DFT results

[DFT (PBE)] indium monobismuthide, (100)-cut slab, about 12 Å thick (remark: doubtful): density of states N(E) averaged over approximately E_F ± 0.2 eV = 0.535 states/eV per atom
[HSE06@PBE] beta-germanium(IV) nitride in P63/m, (0001)-oriented surface, 4.7 Å film: calculated minimum vertical band gap = 1.282 eV
[LAK] rock-salt ScN in Fm-3m, (001) surface, 6.8 Å film (remark: doubtful: it includes the strain energy of another functional's geometry): surface energy = 1.31 J m-2
[DFT (r2SCAN)] monoclinic GeSi5 in Cm, neutral point defect Ge_Si (site 5 of 10), 36-atom cell: average outward breathing displacement of the defect's nearest neighbours = 0.033 Å, largest host-atom relaxation distance = 0.040 Å
[DFT (PBEsol)] EuGe2-type calcium disilicide in P-3m1, (11-20)-oriented surface, 7.8 Å film: work function = 3.87 eV
[rev-vdW-DF2] orthorhombic MoW3Se2Te6 in Pmm2: volumetric mass density = 8.951 g/cc, ⟨d_NN⟩ = 2.670 Å, lattice parameter a = 3.480 Å, b lattice parameter = 13.91 Å, c-axis length = 6.020 Å, average nearest-neighbor distance around Mo (CN = 6) = 2.630 Å
[DFT (PBE)] trigonal ScHf2C3 in P-3m1, neutral point defect V_Sc, 24-atom cell: density of states N(E) averaged over approximately E_F ± 0.4 eV = 0.410 states/eV per atom
[DFT (PBEsol)] Sn3SeTe2 in C2/m, (010) surface, 6.6 Å film: surface energy = 0.51 J m-2
[DFT (r2SCAN)] orthorhombic CaMgSnPBr3 in Pmmm: average nearest-neighbor distance around Ca (CN = 6) = 2.896 Å
[DFT (PBE)] rutile GeO2 in P42/mnm, (001) surface, 5.8 Å film: EA = 5.77 eV
[DFT (PBEsol)] tetragonal lithium hexafluoroplatinate(IV) in P42/mnm, (001)-oriented surface, 13.7 Å film: EA = 4.61 eV
[SCAN] MnFePtNi9 in Amm2: magnetic moment = 1.13 μB per atom
[DFT (LDA)] ZrSSe in R3m, sheet, 3 layers: cleaving energy = 0.28 J m-2
[DFT (PBE)] orthorhombic NbVO5 in Pmn21, (100)-oriented surface, 5.6 Å film: EA = 5.07 eV
[GLLB-SC] skippenite (Bi2Se2Te) in R-3m, 2D sheet, 2 layers: calculated minimum vertical band gap = 1.599 eV; vs lab value: bulk Bi2Se2Te (alloy, R-3m): band gap = 0.25 eV (ARPES at 10-80 K)
[DFT (r2SCAN)] tetragonal Al3As2Sb in I-4m2, point defect Sn_Sb, 1 in 5 (remark: doubtful: it includes the strain energy of another functional's geometry): energy of substitution = 1.62 eV
[optB88-vdW] t-hafnium dioxide: calculated minimum vertical band gap = 4.888 eV; vs lab value: HfO2 (phase not stated): smallest direct gap = 5.9 eV
[DFT (PBEsol)] hexagonal close-packed osmium, (10-10)-oriented surface, 9.4 Å film: surface energy = 3.86 J m-2
[HSE06@PBE] MgZn2SeTe2 in Imm2, (010) surface, 8.6 Å film: calculated minimum vertical band gap = 2.343 eV
[DFT (r2SCAN)] cubic potassium hexachloropalladate in Fm-3m, (111)-oriented surface, 5.7 Å film: ionization potential = 7.22 eV
[DFT (PBEsol)] Mg3Zn2O5, (100) film, about 13 Å thick ({211} on the underlying cubic axes), with Sn for the outermost Zn: ionization potential = 5.00 eV
[MACE-MPA-0 (machine-learned potential)] rhombohedral GaAl4As3Sb2 in R3m: bulk modulus K = 62 GPa
[DFT (r2SCAN)] thiospinel Co2CuS4: volumetric mass density = 4.913 g/cc, ⟨d_NN⟩ = 2.242 Å, lattice parameter a = 9.425 Å, average nearest-neighbor distance around Co (CN = 4) = 2.248 Å, average nearest-neighbor distance around Cu (CN = 4) = 2.239 Å; vs lab value: density = 4.83 g/cm³ (carrollite), a = 9.46 Å (spinel)
[hybrid DFT (HSE06)] orthorhombic ordered W0.5Mo0.5Se2 in Pmma, 2D sheet, 1 layer: calculated energy band gap = 2.08 eV; vs lab value: W0.5Mo0.5Se2 (monolayer, P63/mmc): optical gap = 1.65 eV (monolayer, 12 K, photoluminescence)